First-principles data

Au<sub>2</sub>HgTe<sub>2</sub> (space group Pmmn, no. 59); AM05 (remark: doubtful: it includes the strain energy of another functional's geometry); heat of formation 0.0 eV atom⁻¹
HfAu<sub>4</sub> (space group I4/m, no. 87), -0.5% [001] uniaxial strain; PET-OMat-S (machine-learned potential); strain energy 0.068 meV per atom; σ (uniaxial, tension positive) -0.253 GPa
RuCd<sub>2</sub> (space group P4/mmm, no. 123); DFT (r2SCAN) (remark: doubtful); spin polarization near the Fermi level 33.58 %
Rb<sub>2</sub>BiIO<sub>6</sub> (space group Fm-3m, no. 225); evGW0@r2SCAN; theoretical E<sub>g</sub> 2.9 eV
PbSnSSe (space group Cm, no. 8); hybrid DFT (HSE06); theoretical E<sub>g</sub> 1.3 eV
GaS (space group R-3m, no. 166); r2SCAN+D3(BJ) (remark: without LO-TO splitting); maximum zone-center phonon frequency (no LO-TO splitting) 370 cm-1; vs experimental value: GaS (3R rhombohedral R-3m): highest zone-centre phonon = 362 cm⁻¹ (film, Raman)
RuPt<sub>3</sub> (space group Cmmm, no. 65); TPSS; DOS within ~0.2 eV of E<sub>F</sub> 1.551 states/eV per atom; average Fermi velocity 3.062 10⁵ m/s
Cu<sub>5</sub>PdSn<sub>2</sub> (space group I4/mmm, no. 139); DFT-PBEsol; incompressibility 139 GPa
Pd<sub>3</sub>CuIn<sub>2</sub> (space group P4/mmm, no. 123); DFT (r2SCAN); lattice parameter a 3.272 Å; unit-cell parameter c 8.967 Å; theoretical density 10.59 g cm⁻³; average distance from each atom to its closest neighbor 2.733 Å
NaSr<sub>2</sub>LaTe<sub>4</sub> (space group P2/m, no. 10); PET-OMAD-S (machine-learned potential) (remark: without LO-TO splitting); maximum zone-center phonon frequency (no LO-TO splitting) 150 cm-1
MgGeN<sub>2</sub> (space group I-42d, no. 122); DFT (r2SCAN); lowest q = 0 optical phonon frequency ν<sub>opt</sub> (minus sign if imaginary) 259.1 cm-1; direction-averaged lattice contribution to the thermal conductivity at 300 K 67.16 W m-1 K-1; in-plane (⊥ c) lattice thermal conductivity at 300 K 66.17 W m-1 K-1; c-axis lattice thermal conductivity at 300 K 69.13 W m-1 K-1; average κ<sub>L</sub> at 300 K (isotopically pure) 75.21 W m-1 K-1
LiHgBiF6 (space group P3), +1% uniaxial strain along [0001]; DFT-PBEsol; V/N 12 Å^3/atom
Cs2ScAlTe4 (space group C2), +3% biaxial strain in the (001) plane; SOGGA11 (remark: doubtful: it relaxed to a cell whose proportions differ from the given one's by over 8%; without LO-TO splitting); maximum zone-center phonon frequency (no LO-TO splitting) 325 cm-1
SrCuZn<sub>2</sub>In (space group Imm2, no. 44); DFT (r2SCAN); DOS within ~0.2 eV of E<sub>F</sub> 0.498 states/eV per atom; direction-averaged ω<sub>p</sub> 6.005 eV; bulk resistivity × MFP, directional mean 11.20 10⁻¹⁶ Ω m²
Sb3GaSe3STe2 (space group Cm); r2SCAN+D3(BJ); hole effective mass (harmonic mean over directions) 0.411 mₑ; arithmetic mean of the Voigt and Reuss shear moduli 15.79 GPa; Young's modulus E in the Hill approximation 39.57 GPa; highest Γ-point phonon frequency of the simulation cell 253.5 cm-1; mixing enthalpy with respect to Cm Sb<sub>3</sub>GaSe<sub>4</sub>Te<sub>2</sub> and Cm Sb<sub>3</sub>GaS<sub>4</sub>Te<sub>2</sub> -6.964 meV per atom; Poisson's ratio (Voigt–Reuss–Hill average) 0.253
Gd<sub>3</sub>KNa<sub>2</sub>S<sub>6</sub> (space group C2/m, no. 12); DFT (r2SCAN); V/N 24 Å^3/atom
Nb<sub>4</sub>Mo<sub>3</sub>Ni (space group Pmmm, no. 47); optB86b-vdW (remark: doubtful: it includes the strain energy of another functional's geometry); heat of formation -0.1 eV atom⁻¹
CoNi<sub>5</sub>Al<sub>2</sub> (space group I4/mmm, no. 139); DFT-PBEsol; DOS within ~0.4 eV of E<sub>F</sub> 1.029 states/eV per atom; spin polarization near the Fermi level -43.75 %; arithmetic mean of the Voigt and Reuss shear moduli 91.49 GPa; Young's modulus E in the Hill approximation 238.7 GPa; highest Γ-point phonon frequency of the simulation cell 365.6 cm-1; maximum local spin moment 1.166 Bohr magnetons
Cs<sub>3</sub>AgBr<sub>4</sub> (space group Pm-3m, no. 221); DFT (LDA); heat of formation -1.4 eV atom⁻¹
PdMn<sub>3</sub>B<sub>2</sub> (space group Fmm2, no. 42); DFT (r2SCAN); V/N 11 Å^3/atom
SrAg2PbCl6 (space group R-3), at 4.5 GPa; r2SCAN+rVV10; V/N 24 Å^3/atom
TaTiW<sub>6</sub> (space group P4/mmm, no. 123); DFT (r2SCAN); theoretical E<sub>g</sub> 0.0 eV
CuAgAl<sub>2</sub>O<sub>4</sub> (space group P-3m1, no. 164), periodic 2/2 multilayer; DFT (r2SCAN); V/N 10 Å^3/atom
SnS<sub>2</sub> (space group Fd-3m, no. 227); r2SCAN+D3(BJ); theoretical density 4.375 g cm⁻³; average distance from each atom to its closest neighbor 2.568 Å; lattice parameter a 10.35 Å; shortest distance between tin and a neighbouring atom 2.568 Å; vs experimental value: SnS2 (P-3m1): density = 4.5 g/cm³ (288 to 298 K)
In2GaAlSb2As2 (space group P1); hybrid DFT (HSE06); theoretical density 5.232 g cm⁻³; average distance from each atom to its closest neighbor 2.567 Å; lattice parameter a 6.129 Å; lattice constant b 6.131 Å; unit-cell parameter c 7.433 Å; average bond length from As to its 4 closest atoms 2.569 Å
HfIrAl (space group F-43m, no. 216); DFT (LDA); DOS within ~0.2 eV of E<sub>F</sub> 1.747 states/eV per atom; average Fermi velocity 1.947 10⁵ m/s
MgCd<sub>3</sub>Zn<sub>2</sub>Se<sub>6</sub> (space group P3m1, no. 156), +1.6% isotropic strain within the (11-20) plane; hybrid DFT (HSE06); lowest q = 0 optical phonon frequency ν<sub>opt</sub> (minus sign if imaginary) 24.53 cm-1
YScCuNi (space group F-43m, no. 216), with the lattice vectors of YScIrNi; PBEsol+DMFT; maximum dynamically screened moment of a d shell in the paramagnetic state 0.069 Bohr magnetons; max. d-shell μ<sub>inst</sub> 1.012 Bohr magnetons; m*/m<sub>band</sub> 1.099
Al<sub>7</sub>P<sub>2</sub>Bi<sub>3</sub>Sb<sub>2</sub> (space group R3m, no. 160); DFT (r2SCAN); V/N 28 Å^3/atom
Ca<sub>3</sub>Zr<sub>2</sub>TiN<sub>6</sub> (space group C2/m, no. 12); DFT (r2SCAN); hole effective mass (harmonic mean over directions) 0.400 mₑ
Ca<sub>4</sub>Bi<sub>6</sub>O<sub>13</sub> (space group Amm2, no. 38), at 5 GPa; hybrid DFT (HSE06); theoretical lowest direct bandgap 2.905 eV; vs experimental value: Ca4Bi6O13 (Amm2) at ambient pressure: band gap = 2.82 eV (powder, diffuse reflectance)
Ca<sub>2</sub>MgAsClI<sub>2</sub> (space group Pm, no. 6); DFT-PBEsol; V/N 36 Å^3/atom